Computed values

Task: estimate the MACE-MPA-0 (machine-learned potential) result for NaLiCu2Se2 (P4mm) (-1.5% uniaxial strain along [001]).
Answer: lowest optical-branch frequency at the BZ center (negative for an imaginary mode) 65.39 cm-1

Q: What does PET-OMat-S (machine-learned potential) give for NiFe7 (C2/m) (uniaxial [100] strain of +0.8%)?
A: The strain energy is 0.569 meV per atom and the uniaxial tensile stress (negative in compression) is 1.960 GPa.

Experiment gives EuSe (Fm-3m) a density of 6.45 g/cm³ (halite) and a = 6.17 Å (rock-salt).
Task: estimate the PBEsol result for EuSe (Fm-3m).
Answer: mass per unit volume 7.241 g/cm^3, mean distance to the closest neighbouring atom 2.981 Å, lattice parameter along the a axis 5.961 Å and average distance from the Se site to its 6 nearest neighbors 2.981 Å

Task: estimate the PBE result for cubic TiBaO3 (pressurized to 4 GPa).
Answer: lowest optical-branch frequency at the BZ center (negative for an imaginary mode) -228.1 cm-1

Q: What does PBE give for CoFe2Mn (P2/m) ((001) plane strained biaxially by -1%)?
A: The mean atomic volume is 11.2 Å³ per atom.

Task: estimate the LDA result for FeCoC2O6 (R-3).
Answer: DOS near EF (about ±0.2 eV) 0.866 states/eV per atom, spin polarisation in the vicinity of the Fermi level -98.73 % and maximum site-projected spin moment 3.630 μ_B

Q: What does r2SCAN give for perovskite NiCaH3?
A: The enthalpy of formation is -0.52 eV/atom.

Q: What does PBEsol give for TiPbCSn (P3m1) (remark: doubtful)?
A: The magnetic moment is 0.18 Bohr magnetons per atom.

Task: estimate the r2SCAN result for GaScN2 (P4/mmm).
Answer: mean atomic volume 10.5 Å³ per atom

Q: What does PET-OMat-S (machine-learned potential) give for K2CrAgBr6 (Fm-3m)?
A: The mean atomic volume is 30.6 Å³ per atom.

Q: What does LDA give for NiCo2Ti (P4/mmm)?
A: The magnetic moment is 0.26 Bohr magnetons per atom.

Q: What does HSE06 give for cubic CdRbCl3 (Pm-3m) (with the lattice vectors of CsCdCl3)?
A: The computed minimum direct band gap is 3.232 eV.

Q: What does MACE-MPA-0 (machine-learned potential) give for Sr5Sb3O12 (P-1) (uniaxial [010] strain of +0.8%)?
A: The mean atomic volume is 14.8 Å³ per atom.

Q: What does PBE+D3(BJ) give for ZnCaAsI (P3m1)?
A: The enthalpy of formation is -0.74 eV/atom.

Q: What does PET-OMat-S+D3(BJ) (machine-learned potential) give for AlB7N8 (Cmm2)?
A: The mean atomic volume is 9.3 Å³ per atom.

Task: estimate the rev-vdW-DF2 result for SiZrSnS6 (P3m1).
Answer: enthalpy of formation -0.56 eV/atom

Task: estimate the PBEsol result for ZrHf3O8 (P-42m) (uniaxial [001] strain of +2%, laterally clamped).
Answer: computed minimum direct band gap 4.487 eV

Task: estimate the EAM (force field) result for Al2CuTa (I-4m2) (remark: doubtful: it relaxed to a cell whose proportions differ from the given one's by over 8%).
Answer: mean atomic volume 15.4 Å³ per atom

Q: What does LDA give for Bi2SnS6 (R3)?
A: The DOS near EF (about ±0.2 eV) is 0.466 states/eV per atom.

Q: What does PBEsol give for In3PAs2 (C222)?
A: The enthalpy of formation is -0.19 eV/atom.

Task: estimate the HSE03 result for a sheet of MoS2.
Answer: computed minimum direct band gap 2.139 eV

Task: estimate the PBE result for GeSi5N8 (Pm) (+0.75% biaxial strain in the (001) plane).
Answer: d_max from N to its first coordination shell 1.853 Å and strain perpendicular to the (001) plane -0.540 %

Task: estimate the PET-MAD-S 1.6 (machine-learned potential) result for a sheet of HfSSe (+0.5% biaxial strain in its plane) (remark: without LO-TO splitting).
Answer: top zone-centre optical mode 301 cm-1

Q: What does SevenNet-0 (machine-learned potential) give for PdIrGeSi (Pm)?
A: The G_VRH is 30.01 GPa and the E_Hill is 84.01 GPa.

Task: estimate the SevenNet-0 (machine-learned potential) result for AgCu3O2 (R-3m).
Answer: enthalpy of formation -0.38 eV/atom

Task: estimate the r2SCAN result for Al2PSb (P3m1) (uniaxial [11-20] strain of -1.5%).
Answer: lowest optical-branch frequency at the BZ center (negative for an imaginary mode) 75.29 cm-1

Q: What does PBEsol give for CoRh (P3m1) ((0001) plane strained biaxially by +2.4%, remaining dimensions unchanged)?
A: The magnetic moment is 0.88 Bohr magnetons per atom.

Task: estimate the r2SCAN result for ZnCd2MgO4 (Pm).
Answer: computed VBM–CBM gap 0.94 eV

Task: estimate the PBEsol result for α-cristobalite SiO2 ((001) plane strained biaxially by +3.6%).
Answer: strain energy 4.653 meV per atom and mean in-plane normal stress in the tension-positive convention 1.729 GPa

Experiment gives AlN (F-43m) a highest zone-centre phonon of 646 cm⁻¹ (film, infrared spectroscopic ellipsometry).
Task: estimate the LDA result for AlN (P63/mmc) (remark: without LO-TO splitting).
Answer: top zone-centre optical mode 892 cm-1

Q: What does PET-MAD-S 1.6 (machine-learned potential) give for Re2N3F3 (C2)?
A: The enthalpy of formation is -0.98 eV/atom.

Task: estimate the PBEsol result for In2Ca3P4 (Pnnm).
Answer: hole conductivity effective mass (directional harmonic mean) 0.203 m₀